1. PtTl2As4Se8 (space group P-1, No. 2): HSE06 theoretical band gap 1.44 eV
2. ScAgGeSe3 (space group R3m, No. 160): r2SCAN theoretical band gap 1.15 eV
3. Hf7Zr8GeO32 (space group P-42m), no spin: HSE06 theoretical band gap 5.87 eV
4. NH4GeBO4 (space group Pna21): G0W0 with spin-orbit coupling theoretical band gap 7.66 eV
5. rhombohedral antimony selenide: HSE06 theoretical band gap 0.32 eV [measured: Sb2Se3 (orthorhombic, Pnma): band gap 1.2 eV]
6. zinc germanium nitride (space group Pmc21, No. 26): evGW0 theoretical band gap 3.14 eV [measured: ZnGeN2 (orthorhombic, Pna21): band gap 3.3 eV (direct)]
7. ordered In0.75Ga0.25S (space group P21/m, No. 11): r2SCAN+rVV10 theoretical band gap 1.81 eV
8. Zn2PtSi (space group I41/amd, No. 141): r2SCANh theoretical band gap 0.25 eV
9. Zr5Hf3Ba8O24 (space group Pm-3m, No. 221): HSE06 theoretical band gap 4.84 eV
10. Y2CF2 (space group P63mc, No. 186): HSE06 theoretical band gap 1.82 eV
11. Cs2HgCdBr6 (space group Fm-3m): r2SCAN theoretical band gap 0.17 eV
12. V2Mo2O11 (space group P1): r2SCANh theoretical band gap 2.51 eV
13. ZrSn2Se4 (space group C2/m): r2SCAN+rVV10 theoretical band gap 0.87 eV
14. Pb3Bi2Te6 (space group C2/m): r2SCANh theoretical band gap 1.11 eV
15. ZnCs4P2 (space group R-3m, No. 166): HSE06 theoretical band gap 1.43 eV
16. HfSn(BO3)2 (space group P-1): HSE06 theoretical band gap 5.04 eV
17. K3C4S (space group R-3m, No. 166): PBEsol theoretical band gap 0.00 eV
18. Al2Ca3C2O2 (space group R-3m, No. 166): HSE06 theoretical band gap 2.03 eV
19. CuTlO (space group I41/acd, No. 142): r2SCAN+U theoretical band gap 1.02 eV
20. CuInTe2 (space group I-42d): r2SCAN+rVV10 theoretical band gap 0.46 eV [measured: band gap 1.06 eV]
21. GaInZn2Li2P4 (space group P-4m2, No. 115): HSE06 theoretical band gap 1.68 eV
22. PbCdK2 (space group Cmcm, No. 63): HSE06 theoretical band gap 0.19 eV
23. Zn2PdO3 (space group P-4m2): HSE06 theoretical band gap 1.33 eV
24. ZnAl2Te4 (space group I-4): G0W0 with spin-orbit coupling theoretical band gap 2.74 eV